Formula & Space group & Case & Functional & Remark & Result & expt. \\
\hline
HfTa3Si4 & Pm & - & DFT-PBEsol & - & near-Fermi-level density of states (DOS, window half-width ≈ 0.2 eV) 0.501 states/eV per atom & - \\
Al2ZrO5 & Cmcm & +2% biaxial strain in the (001) plane & HSE03 & - & calculated min. direct gap 6.271 eV & - \\
Ba2ZrSnO6 & P4/mmm & under 4 GPa & DFT-PBE & - & calculated energy band gap 3.42 eV & BaZr0.5Sn0.5O3 (alloy, Pm-3m) at ambient pressure: band gap 4.2 eV (UV-vis diffuse reflectance at room temperature) \\
orthorhombic perovskite MgGeO3 & - & +0.5% equibiaxial strain in (001) & SevenNet-l3i5 (machine-learned potential) & - & atomic volume 9.6 Å3/atom & unstrained MgGeO3 (C2/c): volume 10.88 Å³/atom (293 K, diffraction) \\
Mg2Mn3AlSe8 & R-3m & -1% equibiaxial strain in (11-20) & DFT-PBEsol & - & εzz (z normal to the (11-20) plane) 1.010 % & - \\
RhAl5 & Amm2 & +1.5% uniaxial deformation along [010] & DFT-PBEsol & - & d_max from Al to its first coordination shell 3.007 Å; mean transverse strain ε_trans -0.325 % & - \\
GaY4N5 & R3m & - & PET-OMat-S (machine-learned potential) & without LO-TO splitting & highest Γ-point phonon frequency 613 cm-1 & - \\
CuIn2Sn2 & C2/c & -4.5% uniaxial deformation along [010] & DFT-PBEsol & - & calculated energy band gap 0.00 eV & - \\
Y3CrCu5 & R-3 & - & DFT-PBE & - & atomic volume 18.6 Å3/atom & - \\
YSi2TaO8 & I-4m2 & - & MACE-MPA-0 (machine-learned potential) & without LO-TO splitting & highest Γ-point phonon frequency 1014 cm-1 & - \\
ordered Hg0.5Zn0.5S & P3m1 & -1% equibiaxial strain in (10-10) & PET-OMAD-S+D3(BJ) (machine-learned potential) & without LO-TO splitting & highest Γ-point phonon frequency 346 cm-1 & - \\
ordered Pb2ZnSe0.5Te2.5 & Pm & -1% uniaxial deformation along [100] & PET-OMat-S (machine-learned potential) & - & atomic volume 34.3 Å3/atom & - \\